{"compound": "monoclinic Ta2Te3", "space_group": "C2/m", "method": "r²SCAN+rVV10", "atomic volume [Å3/atom]": 26.5, "experiment": "volume = 25.83 Å³/atom (diffraction)"}
{"compound": "cubic InTe", "space_group": "Fm-3m", "method": "Meep, on r²SCAN", "193 nm extinction ratio as a wire-grid polarizer [dB]": 13.4, "wire grid polarizer transmission (193 nm) [%]": 25}
{"compound": "tetragonal InS", "space_group": "I4/mmm", "method": "r2SCAN", "D_calc [g/cm3]": 5.46, "energy relative to the most stable decomposition products [meV atom⁻¹]": 44, "cohesive energy of the solid [eV atom⁻¹]": 3.33, "experiment": "InS (orthorhombic, Pnnm): density = 5.2 g/cm³ (298 K)"}
{"compound": "monoclinic Lu2Zr2O7", "space_group": "C2/m", "method": "PBE0", "calculated lowest direct bandgap [eV]": 6.71, "D_calc [g/cm3]": 6.14, "energy relative to the most stable decomposition products [meV atom⁻¹]": 104}
{"compound": "orthorhombic YZr3N4", "space_group": "Cmmm", "system": "start: r²SCAN", "method": "G₀W₀@r²SCAN", "inelastic lifetime τ of 2 eV electrons in the G0W0 approximation [fs]": 5.7, "G0W0 electron inelastic mean free path at 2 eV [nm]": 4.0, "G0W0 quasiparticle lifetime of holes 2 eV below the Fermi level [fs]": 5.5, "G0W0 hole inelastic mean free path at 2 eV [nm]": 4.5, "G0W0 electron inelastic mean free path at 5 eV [nm]": 1.06}
{"compound": "WFeB", "space_group": "Pnma", "method": "r²SCAN, with independent particles", "extinction coefficient k of the film at 365 nm": 2.82, "film RI at 365 nm": 2.98}
{"compound": "orthorhombic SnWO4", "method": "r2SCAN", "D_calc [g/cm3]": 7.36, "energy relative to the most stable decomposition products [meV atom⁻¹]": 2, "cohesive energy of the solid [eV atom⁻¹]": 5.79}
{"compound": "hexagonal V2AlN(10-11) slab", "space_group": "P63/mmc", "method": "r2SCAN", "surface energy γ [J/m²]": 2.06}
{"compound": "monoclinic Mg3HgO4", "space_group": "Cm", "method": "HSE06, with r²SCAN's spin-orbit correction", "calculated band gap energy E_g of the photodiode material [eV]": 2.12}
{"compound": "CuInSeS", "space_group": "I212121", "method": "r2SCAN", "e-ph coupling parameter for 0.05 doped holes per atom using the r²SCAN functional": 0.121, "r2SCAN logarithmically averaged phonon energy ħω_log at a doping of 0.05 holes per atom [meV]": 10.9, "anisotropic T_c at a doping of 0.05 holes per atom (r2SCAN) [K]": 0.0, "superconducting T_c at 0.05 holes/atom (r2SCAN) [K]": 0.0}
{"compound": "Sr3V2O8", "space_group": "R-3m", "method": "r²SCANh, of the electrons alone, at long wavelengths", "optical anisotropy Δn": 0.014, "refractive index n": 1.865}
{"compound": "rhombohedral PdPtTe3", "space_group": "R-3m", "method": "r²SCAN+rVV10", "G [GPa]": 34, "E-modulus [GPa]": 87}
{"compound": "ZrCuSiAs-type LaMnAsO", "space_group": "P4/nmm", "method": "Boltzmann equation in r²SCAN", "remark": "without scattering by spins", "r2SCAN Boltzmann-transport lattice thermal conductivity anisotropy (highest/lowest direction) at 300 K": 2.53, "κ_lat along the lowest-conductivity axis (T = 300 K, BTE, r²SCAN) [W/mK]": 5.29, "average κ_L at 300 K (BTE, r2SCAN) [W/mK]": 10.69}
{"compound": "orthorhombic ScSI", "space_group": "Pmmn", "method": "strained cells' levels (r²SCAN, without spin-orbit coupling)", "deformation potential Ξ of the conduction band [eV]": 1.3}
{"compound": "tetragonal ThSbTe", "space_group": "P4/nmm", "method": "r²SCAN, intrinsic part, bands filled at 300 K", "r²SCAN intrinsic SHC for a spin current polarized along its flow direction [ħ/e S/cm]": 185, "r2SCAN SHC [ħ/e S/cm]": -52}
{"compound": "tetragonal ZnCN2", "space_group": "I-42d", "method": "r2SCAN", "clamped-ion permittivity ε_∞ computed with the r2SCAN functional": 3.50}
{"compound": "orthorhombic Ti3GeO8", "space_group": "Cmmm", "method": "r²SCANh", "calculated lowest direct bandgap [eV]": 2.88, "D_calc [g/cm3]": 4.74, "energy relative to the most stable decomposition products [meV atom⁻¹]": 34}
{"compound": "trigonal CdSnTeO6", "space_group": "P312", "method": "Boltzmann equation in r²SCAN", "relative coherence contribution to the lattice thermal conductivity at 300 K (BTE, r2SCAN) [%]": 1.89, "r2SCAN Boltzmann-transport lattice thermal conductivity anisotropy (highest/lowest direction) at 300 K": 1.77, "κ_lat along the lowest-conductivity axis (T = 300 K, BTE, r²SCAN) [W/mK]": 5.31, "mean fractional phonon linewidth at T = 300 K from r²SCAN Boltzmann transport calculations [%]": 1.02, "r²SCAN-calculated mean κ_ph at 300 K [W/mK]": 8}
{"compound": "Sc3Ge", "space_group": "P42/n", "method": "r2SCAN", "formation energy [eV atom⁻¹]": -0.57}
{"compound": "monoclinic Gd3SbO3", "space_group": "C2/m", "system": "temperature: 300", "method": "Boltzmann equation in PBEsol", "remark": "without scattering by spins", "average phonon thermal conductivity at 300 K from Boltzmann transport with the PBEsol functional [W/mK]": 3.05, "smallest principal value of the PBEsol BTE lattice thermal conductivity tensor at 300 K [W/mK]": 2.39, "max/min anisotropy ratio of κ_lat at 300 K from Boltzmann transport calculations using the PBEsol functional": 1.77}
{"compound": "monoclinic Pr2Er3Se6(10-1) slab", "space_group": "C2/m", "method": "r²SCAN+rVV10", "work function Φ [eV]": 2.89}
{"compound": "orthorhombic AuGe4", "space_group": "Ccce", "method": "Meep, on r²SCAN", "polarization contrast ratio of the wire grid at a wavelength of 193 nm [dB]": 11.4, "transmittance of the wire-grid polarizer at 193 nm [%]": 29}
{"compound": "orthorhombic K2CuNbS4", "space_group": "Fddd", "method": "r²SCAN+rVV10", "magnetization M [μB per atom]": 0.00}
{"compound": "orthorhombic BaLu2O4", "space_group": "Cmcm", "method": "HSE06", "largest eigenvalue of the HSE06 κ_l tensor at 300 K [W/mK]": 9.27}